Q: What does DFT-r2SCAN give for MoNbAgO6 in P-31c, No. 163?
A: The non-SOC r2SCAN band gap is 1.14 eV.

Q: What does DFT-r2SCAN give for RbInSe2O8 in R-3, No. 148?
A: The non-SOC r2SCAN band gap is 3.75 eV.

Task: estimate the DFT-r2SCAN result for RbSb2Cl7 in P-1.
Answer: non-SOC r2SCAN band gap 3.64 eV

Measurements on GaCuO2 (Pna21) find a band gap of 1.47 eV (powder, diffuse reflectance absorption edge).
Q: What does DFT-r2SCAN give for wurtzite-derived beta-GaCuO2?
A: The non-SOC r2SCAN band gap is 0.55 eV.

Q: What does DFT-r2SCAN give for LaAg3(CN)6·3H2O in P63/mcm, No. 193?
A: The non-SOC r2SCAN band gap is 2.48 eV.

Task: estimate the DFT-r2SCAN result for Cu2SiO3 in Imm2, No. 44.
Answer: non-SOC r2SCAN band gap 0.94 eV

Experiment gives Sr2InTaO6 (P21/c) a band gap of 3.84 eV (powder, diffuse reflectance).
Q: What does DFT-r2SCAN give for Sr2InTaO6 in C2/m?
A: The non-SOC r2SCAN band gap is 4.68 eV.

Q: What does DFT-r2SCAN give for BaSr4S5 in Immm?
A: The non-SOC r2SCAN band gap is 2.78 eV.

Q: What does DFT-r2SCAN give for C14H10BrNO2 in Cc, No. 9?
A: The non-SOC r2SCAN band gap is 3.04 eV.

Task: estimate the DFT-r2SCAN result for TiGeF6 in Fm-3m, No. 225.
Answer: non-SOC r2SCAN band gap 2.91 eV

Q: What does DFT-r2SCAN give for Pb2CN2Br2 in C2/m, No. 12?
A: The non-SOC r2SCAN band gap is 2.73 eV.

Task: estimate the DFT-r2SCAN result for Ca10As6O24S in P-3, No. 147.
Answer: non-SOC r2SCAN band gap 3.62 eV

Q: What does DFT-r2SCAN give for NbCsO3 in P21/c, No. 14?
A: The non-SOC r2SCAN band gap is 4.00 eV.

Q: What does DFT-r2SCAN give for CdBr2 in R-3m, No. 166?
A: The non-SOC r2SCAN band gap is 3.50 eV.

In experiments on AlF3 (R-3c), the band gap is 11.0 eV (approximate value).
Task: estimate the DFT-r2SCAN result for AlF3 in Im-3.
Answer: non-SOC r2SCAN band gap 8.95 eV

Q: What does DFT-r2SCAN give for Cu3POSe3 in Cm, No. 8?
A: The non-SOC r2SCAN band gap is 0.49 eV.

Q: What does DFT-r2SCAN give for Sr3RaBr8 in I4/mmm, No. 139?
A: The non-SOC r2SCAN band gap is 4.82 eV.

Q: What does DFT-r2SCAN give for Hg2Mg2CsAs3 in P-4m2, No. 115?
A: The non-SOC r2SCAN band gap is 0.63 eV.

Q: What does DFT-r2SCAN give for AuCs4H2Cl in P2/m, No. 10?
A: The non-SOC r2SCAN band gap is 2.48 eV.

Task: estimate the DFT-r2SCAN result for Pd3NbMg2Sb3 in Cc, No. 9.
Answer: non-SOC r2SCAN band gap 0.54 eV

Q: What does DFT-r2SCAN give for CsH2SI in Pmma?
A: The non-SOC r2SCAN band gap is 4.23 eV.

Task: estimate the DFT-r2SCAN result for MgAs4 in P21/c, No. 14.
Answer: non-SOC r2SCAN band gap 0.36 eV

Task: estimate the DFT-r2SCAN result for K3TlBr4 in I4/mmm.
Answer: non-SOC r2SCAN band gap 3.62 eV

When CuTe2I (P21/c) is measured, the optical gap is 1.2 eV (single crystal, 298 K, spectral reflectance).
Q: What does DFT-r2SCAN give for CuTe2I in P21/c?
A: The non-SOC r2SCAN band gap is 0.89 eV.